We ran r2SCAN meta-GGA on hexagonal lanthanum oxide (P-3m1) and found that its bulk modulus B_0 is 122 GPa. In the lab, it shows a bulk modulus of 113 GPa (powder, high-pressure equation of state).